[GAM] monoclinic rubidium germyl (P2₁/m, no. 11): hole conductivity effective mass (directional harmonic mean) = 1.032 m0
[MACE-MPA-0 (machine-learned potential)] hexagonal potassium cobalt chloride (KCoCl₃) (P6₃/mmc, no. 194), (101̄0) facet, 11.8 Å thick film: specific surface energy = 0.1 J m-2
[DFT-HSE06] monoclinic Sn₂Ge₉Si (Cm, no. 8), substitutional antimony impurity at the tin site (Sb_{Sn}) (next to 4 Ge), sublattice concentration 1/4: substitution energy E_sub = 0.7 eV
[BLYP+D3] rock-salt gallium mononitride: calculated widest band gap in the vicinity of the Fermi level = 0.309 eV, calculated energy gap between occupied and unoccupied states = 0.309 eV; vs experiment: GaN (adamantine): band gap 3.4 eV (300 K)
[GW (G0W0 from PBEsol)] orthorhombic barium calcium cadmium arsenide (BaCaCdAs₂) (Cmc2₁, no. 36), (010) facet, 8.8 Å thick film: calculated smallest valence-to-conduction band gap at the same k-point = 1.317 eV
[DFT-HSE06] trigonal BaGaGeH (P3m1, no. 156), (112̄0) facet, 10.8 Å thick film: specific surface energy = 0.7 J m-2
[MACE-MPA-0 (machine-learned potential)] monoclinic tantalum niobium telluride (Ta₃Nb₂Te₄) (Cm, no. 8) (remark: doubtful: the cell and its end members may not have kept one structure): ΔH_mix relative to Nb₅Te₄ (I4/m) and Ta₅Te₄ (I4/m) = 17.87 meV/atom
[DFT-HSE06] Pt3Al (Pm-3m): atomic volume = 15 Å³ per atom
[DFT-r2SCAN] intermetallic FePtNi, film with its surfaces parallel to the (100) planes, thickness ≈ 8 Å, indices referred to the ordered cell, Pd substituted for the outermost Fe: work function Φ = 5.1 eV
[r²SCAN+rVV10] CuCoSnS4 (Imma), Sb substituting for Co, 1 in 4 (remark: doubtful: it includes the strain energy of another functional's geometry): substitution energy E_sub = 1.4 eV
[DFT-r2SCAN] Ti2NbCo3 (Imma), (001) surface, 11.7 Å film: work function Φ = 4.3 eV
[PBEsol+DMFT] tetragonal intermetallic VFePt₂ (P4/mmm, no. 123), neutral vanadium vacancy defect (Va_{V}), 32-atom simulation cell: maximum PM-phase persistent d-shell moment = 2.300 μ_B, maximum instantaneous local moment of a d shell = 2.646 μ_B
[DFT-r2SCAN] MoPt4 (C2/m): electronic density of states near the Fermi level (within about 0.4 eV) = 0.868 states/eV per atom
[DFT-r2SCAN] InAl3B4As8 (Cm), S substituting for As (site 6 of 8), 1 in 24: substitution energy E_sub = 0.8 eV
[DFT-r2SCAN] tetragonal intermetallic FeRh₅Pt₄ (P4/mmm, no. 123), (101) facet, 10.7 Å thick film (remark: not the ground state; doubtful): calculated Eg = 0.0 eV
[DFT-PBEsol] rhombohedral strontium mercury oxide (SrHgO₂) (R3̄m, no. 166), (112̄0) facet, 11.5 Å thick film: IP = 4.4 eV
[vdW-DF-cx] cubic iron monoaluminide (Pm3̄m, no. 221): electronic density of states near the Fermi level (within about 0.4 eV) = 1.167 states/eV per atom, spin polarization near EF = -56.44 %, maximum local spin moment = 0.699 μ_B; vs experiment: ordered moment 0 μB (for Fe)
[DFT-r2SCAN] Rb2NaLiTe2 (P-4m2) (remark: doubtful): hole conductivity effective mass (directional harmonic mean) = 0.976 m0
[DFT-r2SCAN] triclinic Ga₇As₅Sb₂ (P1, no. 1), neutral oxygen at an interstitial site (Oᵢ), 28-atom simulation cell, with respect to the elemental phases: defect formation enthalpy ΔHf = -1.1 eV
[DFT-HSE06] tetragonal lanthanum scandium indium oxide (La₂Sc₂In₂O) (I4/mmm, no. 139), neutral hydrogen at an interstitial site (Hᵢ), 35-atom simulation cell, with respect to the elemental phases (remark: doubtful: it includes the strain energy of another functional's geometry): defect formation enthalpy ΔHf = -0.7 eV
[DFT-PBEsol] famatinite Cu₃SbS₄, substitutional titanium impurity at the antimony site (Ti_{Sb}), sublattice concentration 1/4: substitution energy E_sub = -3.1 eV
[DFT-PBEsol] hexagonal dilithium peroxide, substitutional bismuth impurity at the lithium site (Bi_{Li}) (site 2 of 2), sublattice concentration 1/16: substitution energy E_sub = 0.5 eV
[HISS] Co2Ni3Al2 (C2/m), (100) surface, 7.5 Å film (remark: doubtful): work function Φ = 3.8 eV
[mTASK] triclinic Ga₂Al₂P₃As (P1, no. 1), neutral phosphorus on the arsenic site (P_{As}) (next to 2 Al and 2 Ga), 32-atom simulation cell: calculated widest band gap in the vicinity of the Fermi level = 2.549 eV, calculated energy gap between occupied and unoccupied states = 2.549 eV
[DFT-PBEsol] A-type diterbium trioxide, (0001) facet, 17.3 Å thick film: work function Φ = 3.7 eV; vs experiment: Tb2O3 (Ia-3): work function 2.1 eV (apparent, from Richardson plot, thermionic emission)
[DFT-PBEsol] CaCu2GaGe (Imm2), neutral Ge vacancy, 25-atom cell: electronic density of states near the Fermi level (within about 0.4 eV) = 0.397 states/eV per atom
[DFT-HSE06] HgZn4Te5 (Imm2), (100) surface, 6.5 Å film: calculated smallest valence-to-conduction band gap at the same k-point = 2.320 eV
[DFT-r2SCAN] orthorhombic cesium gallium phosphide (CsGaP) (Immm, no. 71), (100) facet, 5.8 Å thick film: specific surface energy = 0.7 J m-2
[mBEEF] delta-Al₃Ni₂, substitutional zirconium impurity at the aluminum site (Zr_{Al}) (6-fold site), sublattice concentration 1/18: substitution energy E_sub = 1.5 eV
[DFT-PBEsol] orthorhombic intermetallic Au₂Al (Cmc2₁, no. 36), (010) facet, 4.4 Å thick film: electronic density of states near the Fermi level (within about 0.2 eV) = 0.326 states/eV per atom
[DFT-PBEsol] ScAgTe2 (P-3m1): atomic volume = 25 Å³ per atom
[DFT-PBEsol] rhombohedral scandium iron tin oxide (ScFe₂SnO₆) (R3, no. 146), neutral iron on the scandium site (Fe_{Sc}), 40-atom simulation cell: electronic density of states near the Fermi level (within about 0.4 eV) = 0.622 states/eV per atom, spin polarization near EF = -2.07 %, total spin moment per cell = 3.498 μ_B, maximum local spin moment = 3.559 μ_B